Simulation summary

We ran GGA-PBEsol on Sr2PtCu3 (R-3m) (on the lattice of Sr2PtPd3) and found that its mean density of states in a window of roughly ±0.2 eV centred on E_F is 0.503 states/eV per atom, its direction-averaged Drude plasma frequency is 3.026 eV, its ħω_p,ab is 2.714 eV, its c-axis Drude plasma frequency is 3.571 eV, its orientationally averaged ρλ figure of merit is 23.66 10⁻¹⁶ Ω m² and its in-plane ρ_0 × λ (⊥ c) is 27.71 10⁻¹⁶ Ω m². When Ag3Pt (Pm-3m, no. 221) is calculated with GGA-PBEsol (remark: doubtful), the mean density of states in a window of roughly ±0.2 eV centred on E_F is 0.298 states/eV per atom. We ran HSE on cobalt disilicide (I4/mcm, no. 140) (at 4.5 GPa) and found that its mean density of states in a window of roughly ±0.2 eV centred on E_F is 0.235 states/eV per atom. When BaCs2O4Pt (I-4m2, no. 119) is calculated with r2SCAN+D3(BJ)-ATM, the mean density of states in a window of roughly ±0.2 eV centred on E_F is 1.291 states/eV per atom. When Al2BaGa2 (I4/mmm, no. 139) is calculated with LDA, the mean density of states in a window of roughly ±0.2 eV centred on E_F is 0.249 states/eV per atom. We ran TM on Heusler alloy GeRu2Ti and found that its mean density of states in a window of roughly ±0.2 eV centred on E_F is 0.029 states/eV per atom. We ran AM05 on Ni6GeSi2 (P-6) and found that its mean density of states in a window of roughly ±0.2 eV centred on E_F is 0.341 states/eV per atom. We ran r²SCAN on Cu3Sn4 (C2/m, no. 12) (on the lattice of Au3Sn4) and found that its mean density of states in a window of roughly ±0.2 eV centred on E_F is 0.466 states/eV per atom. When InMg2Y3 (P4/mmm, no. 123) (on the lattice of Y3Ag2In) is calculated with GGA-PBEsol, the mean density of states in a window of roughly ±0.2 eV centred on E_F is 0.996 states/eV per atom, the direction-averaged Drude plasma frequency is 3.003 eV, the ħω_p,ab is 2.938 eV, the c-axis Drude plasma frequency is 3.130 eV, the orientationally averaged ρλ figure of merit is 14.96 10⁻¹⁶ Ω m² and the in-plane ρ_0 × λ (⊥ c) is 15.26 10⁻¹⁶ Ω m². We ran HSE on C2Ta3Ti (P3m1, no. 156) and found that its mean density of states in a window of roughly ±0.2 eV centred on E_F is 0.453 states/eV per atom. When CaGe2Pd2 (I4/mmm, no. 139) is calculated with GGA-PBEsol, the mean density of states in a window of roughly ±0.2 eV centred on E_F is 0.521 states/eV per atom, the direction-averaged Drude plasma frequency is 5.363 eV, the ħω_p,ab is 5.214 eV, the c-axis Drude plasma frequency is 5.648 eV, the orientationally averaged ρλ figure of merit is 10.95 10⁻¹⁶ Ω m² and the in-plane ρ_0 × λ (⊥ c) is 10.58 10⁻¹⁶ Ω m². When HfTa3W2 (P4/mmm, no. 123) is calculated with HSE, the mean density of states in a window of roughly ±0.2 eV centred on E_F is 0.827 states/eV per atom, the Hill-averaged shear modulus G_H is 58.97 GPa, the isotropic Young's modulus in the Voigt–Reuss–Hill (VRH) scheme is 161.1 GPa, the C11 is 328.5 GPa, the C12 is 139.6 GPa and the C13 is 146.3 GPa. We ran AM05 on CuInY (P63/mmc, no. 194) and found that its mean density of states in a window of roughly ±0.2 eV centred on E_F is 0.662 states/eV per atom. We ran GGA-PBEsol on AsCdGaO (R3m, no. 160) and found that its mean density of states in a window of roughly ±0.2 eV centred on E_F is 0.106 states/eV per atom. When MgTiGa6 (P4/mmm) is calculated with r2SCAN+D3(BJ), the mean density of states in a window of roughly ±0.2 eV centred on E_F is 0.353 states/eV per atom. We ran GGA-PBEsol on TiNbSi2 (Pmc21) and found that its mean density of states in a window of roughly ±0.2 eV centred on E_F is 0.556 states/eV per atom, its Hill-averaged shear modulus G_H is 105.4 GPa, its isotropic Young's modulus in the Voigt–Reuss–Hill (VRH) scheme is 264.1 GPa, its Hill-averaged Poisson ratio is 0.253, its aggregate compressional wave velocity V_P is 7.601 km s⁻¹ and its speed of sound (shear waves, polycrystal) is 4.370 km s⁻¹. When Ba2RuSe6Sr (I4/m, no. 87) is calculated with GGA-PBEsol, the mean density of states in a window of roughly ±0.2 eV centred on E_F is 0.657 states/eV per atom, the spin polarisation near the Fermi level is -31.30 % and the maximum local spin moment is 0.468 μB. We ran r²SCAN on Cd3InZn (Cm, no. 8) (on the lattice of ZnInGa3) and found that its mean density of states in a window of roughly ±0.2 eV centred on E_F is 0.386 states/eV per atom. We ran LDA on IrRh3 (Cmmm, no. 65) and found that its mean density of states in a window of roughly ±0.2 eV centred on E_F is 1.182 states/eV per atom and its ⟨v_F⟩ is 5.387 10⁵ m/s. When NiPdTi5V (Pmm2, no. 25) (+1.5% biaxial strain in the (100) plane) is calculated with r²SCAN, the mean density of states in a window of roughly ±0.2 eV centred on E_F is 1.051 states/eV per atom, the E_strained − E_unstrained is 5.453 meV/atom and the average of the two in-plane principal stresses (tension taken as positive) is 3.797 GPa. We ran r2SCAN+D3(BJ)-ATM on Au2SnTe4Zn (I-42m, no. 121) (on the lattice of Ag2ZnSnTe4) and found that its mean density of states in a window of roughly ±0.2 eV centred on E_F is 0.116 states/eV per atom. When NiPtSi2 (Pmn21, no. 31) is calculated with GGA-PBEsol, the mean density of states in a window of roughly ±0.2 eV centred on E_F is 0.275 states/eV per atom. When Al3Nb2Pt (Cmmm, no. 65) (+2% biaxial strain in the (001) plane, other dimensions held) is calculated with WC, the mean density of states in a window of roughly ±0.2 eV centred on E_F is 0.405 states/eV per atom. We ran HSE03 on SnTaTi2 (Cmcm, no. 63) and found that its mean density of states in a window of roughly ±0.2 eV centred on E_F is 0.730 states/eV per atom. We ran r²SCAN on AgCuZr (P4/nmm, no. 129) (on the lattice of ZrPdAg) and found that its mean density of states in a window of roughly ±0.2 eV centred on E_F is 0.504 states/eV per atom, its direction-averaged Drude plasma frequency is 3.939 eV, its ħω_p,ab is 4.018 eV, its c-axis Drude plasma frequency is 3.776 eV, its orientationally averaged ρλ figure of merit is 15.38 10⁻¹⁶ Ω m² and its in-plane ρ_0 × λ (⊥ c) is 15.12 10⁻¹⁶ Ω m². We ran r²SCAN on Cd2Si2Y (I4/mmm, no. 139) and found that its mean density of states in a window of roughly ±0.2 eV centred on E_F is 0.273 states/eV per atom, its direction-averaged Drude plasma frequency is 5.622 eV, its ħω_p,ab is 5.063 eV, its c-axis Drude plasma frequency is 6.598 eV, its orientationally averaged ρλ figure of merit is 14.55 10⁻¹⁶ Ω m² and its in-plane ρ_0 × λ (⊥ c) is 17.15 10⁻¹⁶ Ω m². Experimentally, unstrained MnPt3 (Pm-3m) has an ordered moment of 3.6 μB (for Mn, 77 K, neutron diffraction with magnetization). We ran HSE12s on L12 MnPt3 (+2% biaxial strain in the (111) plane) and found that its mean density of states in a window of roughly ±0.2 eV centred on E_F is 0.449 states/eV per atom, its spin polarisation near the Fermi level is -1.42 %, its maximum local spin moment is 4.494 μB, its E_strained − E_unstrained is 14.18 meV/atom and its average of the two in-plane principal stresses (tension taken as positive) is 7.129 GPa. We ran LDA on CuNbAl2 (P4/mmm) and found that its mean density of states in a window of roughly ±0.2 eV centred on E_F is 0.270 states/eV per atom and its ⟨v_F⟩ is 5.903 10⁵ m/s. We ran mBEEF on CdGaPt2 (P4/mmm, no. 123) and found that its mean density of states in a window of roughly ±0.2 eV centred on E_F is 0.290 states/eV per atom. When K3O4F (I4/mmm) is calculated with r²SCAN, the mean density of states in a window of roughly ±0.2 eV centred on E_F is 1.274 states/eV per atom. When AgLaNaY (P4mm, no. 99) is calculated with r²SCAN, the mean density of states in a window of roughly ±0.2 eV centred on E_F is 0.986 states/eV per atom, the direction-averaged Drude plasma frequency is 2.878 eV, the ħω_p,ab is 3.119 eV, the c-axis Drude plasma frequency is 2.322 eV, the orientationally averaged ρλ figure of merit is 18.02 10⁻¹⁶ Ω m² and the in-plane ρ_0 × λ (⊥ c) is 15.47 10⁻¹⁶ Ω m². When Zn2Sn2Bi3As (C2) is calculated with WC, the mean density of states in a window of roughly ±0.2 eV centred on E_F is 0.073 states/eV per atom.